ordered MgZn2Sb0.5As1.5 (space group Cm) | r2SCAN (remark: doubtful: it includes the strain energy of another functional's geometry) | energy of formation: -0.35 eV/atom
HfWSSe3 (space group P3m1) | RPA@r2SCAN | energy of formation: -0.98 eV/atom
ordered Ga0.875Al0.125 (space group P-6m2) | HSE06 (remark: doubtful: it includes the strain energy of another functional's geometry) | energy of formation: 0.08 eV/atom
AgHBrI (space group Pm) | MS0 | energy of formation: -0.22 eV/atom
LiBa2CuSb2 (space group P-6m2) | HSE06 (remark: doubtful: it includes the strain energy of another functional's geometry) | energy of formation: -0.98 eV/atom
NiAu2Si (space group I-4m2) | HSE06 (remark: doubtful: it includes the strain energy of another functional's geometry) | energy of formation: 0.13 eV/atom
Li3SbSe3S (space group Cm) | vdW-DF3-opt2 | energy of formation: -0.81 eV/atom
Mn4PtNi (space group Cmmm) | PBEsol (remark: doubtful) | energy of formation: -0.11 eV/atom
Ca2Nb2O7 (space group C2/m) | r2SCAN | energy of formation: -3.22 eV/atom; vs experimental value: Ca2Nb2O7 (P21): formation enthalpy -3346 kJ/mol, or -3.153 eV/atom (298.15 K)
CuYSn (space group P6_3mc) | PET-OMAD-S (machine-learned potential) | energy of formation: -0.67 eV/atom
As3P (space group P-1) | PET-OMAD-S+D3(BJ) (machine-learned potential) | energy of formation: 0.06 eV/atom
Mg5ZrPd3Zn3 (space group Imm2) | PET-OMat-S (machine-learned potential) | energy of formation: -0.41 eV/atom
Cs2PbH4 (space group I4/mmm) | vdW-DF2 | energy of formation: -0.08 eV/atom
NbWS2Te2 (space group P3m1) | r2SCAN (remark: doubtful: it includes the strain energy of another functional's geometry) | energy of formation: -0.59 eV/atom
NiAs-type PtSn (space group P63/mmc) | PBEsol | energy of formation: -0.60 eV/atom; vs experimental value: formation enthalpy -117 kJ/mol (give or take 0.022, at 298 K, by direct calorimetry)
ordered KMgP0.5Sb0.5 (space group P4mm) | PET-MAD-S 1.6 (machine-learned potential) | energy of formation: -0.77 eV/atom
ordered TiSi0.5Ge0.5O4 (space group I-4m2) | r2SCAN+D3(BJ)-ATM | energy of formation: -2.76 eV/atom
LaYSe3 (space group Pnma) | PBEsol | energy of formation: -1.95 eV/atom
antifluorite Be2Si | RPA@r2SCAN | energy of formation: 0.24 eV/atom
ordered PtSi0.5Ge1.5 (space group Pn-3m) | rMS-RPBEl | energy of formation: -0.39 eV/atom
Mg3HgRhNi (space group C2) | r2SCAN | energy of formation: -0.23 eV/atom
Ba2CaAu (space group P4/mmm) | LDA | energy of formation: -0.28 eV/atom
ordered In0.8Al0.2Sb (space group I-4m2) | HSE06 | energy of formation: -0.23 eV/atom
ordered CaGa2Se3.5S0.5 (space group Pm) | PBEsol | energy of formation: -1.01 eV/atom